Simulation summary

dicopper sulfate (Cu2SO4) (space group Fddd, no. 70), freestanding sheet, 1-layer-thick film by r2SCAN+D3(BJ) -> energy of cleavage 0.59 J/m2
Ag2In5 (space group C2/m, no. 12), (100) surface, d_slab = 10.0 Å by LDA (remark: doubtful: the cells may differ in a second way, such as a distortion that only some of them made, so their differences needn't come from the stated change) -> electronic density of states near the Fermi level (within about 0.2 eV) 0.434 states/eV per atom
Pb2SSe (space group P3m1, no. 156), (11-20) surface, d_slab = 6.3 Å by PBEsol -> calculated bandgap 0.45 eV [expt.: bulk PbS0.5Se0.5 (alloy, Fm-3m): band gap = 0.33 eV (300 K)]
Ga2CO (space group R3m, no. 160), (11-20) surface, d_slab = 6.6 Å by PBE -> ionisation energy 5.18 eV
TaNb2P3 (space group Cc, no. 9), (010) surface, d_slab = 7.0 Å by PET-OMAD-S (machine-learned potential) -> surface formation energy 2.52 J/m2
Fe2Co3ZnO8 (space group Imm2, no. 44) by RPBE (remark: doubtful: it includes the strain energy of another functional's geometry) -> mixing enthalpy with respect to F-43m Fe5ZnO8 and F-43m Co5ZnO8 11.36 meV per atom
diaspore (HAlO2), (010) surface, d_slab = 7.1 Å by TPSS (remark: doubtful: it includes the strain energy of another functional's geometry) -> surface formation energy 1.75 J/m2 [expt.: HAlO2 (boehmite, Cmcm): mean surface energy = 0.5 J/m²]
pyrite-type zinc diselenide, (110) surface, d_slab = 6.6 Å by PBE -> ionisation energy 5.01 eV